tetragonal BaRu2BP (100) (space group I4mm), 6.0 Å thick by r²SCAN → calculated E_g 0.00 eV
GdZnPO (space group R-3m), (11-20) surface, 3.9 Å film by PBEsol+SOC → calculated E_g 1.48 eV
half-Heusler LuPtSb (110) (space group F-43m), 11.4 Å thick by HSE → calculated E_g 0.18 eV
rhombohedral Ba2PtCu (11-20) (space group R3m), 6.7 Å thick by GGA-PBEsol → calculated E_g 0.00 eV
YbAu2Si2 (space group I4/mmm), (100) surface, 4.3 Å film by HSE → calculated E_g 0.00 eV
Hf2GaC (space group R-3m), (11-20) surface, 9.8 Å film by HSE12 → calculated E_g 0.00 eV
monoclinic IrSnSe4 (space group C2/m), two-dimensional crystal, layer count 4 by v2-sregTM → calculated E_g 0.00 eV
cubic K2TaNbO6 (space group Fm-3m) by HSE → calculated E_g 3.15 eV [measured: KTa0.5Nb0.5O3 (alloy): band gap 3.6 eV]
Zn2Ge3O8, (100)-oriented slab, approximately 10 Å thick, indexed in the unit cell of the ordered structure by HSE12s → calculated E_g 4.99 eV
orthorhombic Fe4PtNi (110) (space group Pmmm), 4.2 Å thick by HSE → calculated E_g 0.00 eV
tetragonal AgCuAl3 (space group I4mm) by HSE → calculated E_g 0.00 eV
Ta8Pt (space group Fmmm), (001) surface, 6.8 Å film by GGA-PBEsol → calculated E_g 0.00 eV
CdTe (space group Pnma), (010) surface, 9.5 Å film by sX-LDA → calculated E_g 1.95 eV [measured: bulk CdTe (zinc blende, F-43m): band gap 1.47 eV (298 K)]
Fr2Se (space group Fm-3m) by HSEsol → calculated E_g 1.98 eV
tetragonal SrAg2Zn2 (100) (space group P4/nmm), 4.5 Å thick by optB88-vdW → calculated E_g 0.00 eV
Na3Ca2TaO6 (space group Fddd), (001) surface, 9.8 Å film by HSE → calculated E_g 3.79 eV
tetragonal La4YSe5 (001) (space group I4/m), 6.0 Å thick by HSE12s → calculated E_g 0.00 eV
GeSiC (space group I-4m2), (100) surface, 8.3 Å film by r2SCAN+D3(BJ) → calculated E_g 0.00 eV
MgBeSn2P4 (space group I-4) by LDA → calculated E_g 1.03 eV
RuCoNiCu2Al5 (space group Amm2) by HSE → calculated E_g 0.00 eV
monoclinic AuAsTe (space group Cm) by HSE03+SOC → calculated E_g 0.00 eV
WCoNi (space group C2) by r²SCAN → calculated E_g 0.00 eV
tetragonal Zr4AgZn (space group P4/mmm) by LDA → calculated E_g 0.00 eV
Y2Mo2Ge2C, (100)-oriented slab, ca. 9 Å thick, in the ordered crystal's own setting, outermost Mo sites occupied by Nb by HSE → calculated E_g 0.00 eV
monoclinic GaAl4PAs4 (010) (space group Cm), 8.0 Å thick by HSE → calculated E_g 1.89 eV
trirutile zinc tantalate (001), 13.7 Å thick by r²SCAN → calculated E_g 3.07 eV [measured: bulk ZnTa2O6 (Pbcn): band gap 4.36 eV]
orthorhombic Sr3AsSb (100) (space group Pmmn), 9.5 Å thick by mBEEF → calculated E_g 0.70 eV
orthorhombic W2NbGe2Si4 (space group Fmm2) by GGA-PBEsol → calculated E_g 0.00 eV
hexagonal CaSb (10-10) (space group P6_3/mmc), 8.2 Å thick by HISS → calculated E_g 0.38 eV
face-centered cubic platinum (311), 9.5 Å thick by WC → calculated E_g 0.00 eV [measured: bulk Pt (Fm-3m): band gap 0 eV (a metal, no gap)]
hexagonal Ti4InSiC2 (space group P-6m2) by GGA-PBEsol → calculated E_g 0.00 eV
Sc2MnCo3 (space group P-3m1) by r²SCAN → calculated E_g 0.00 eV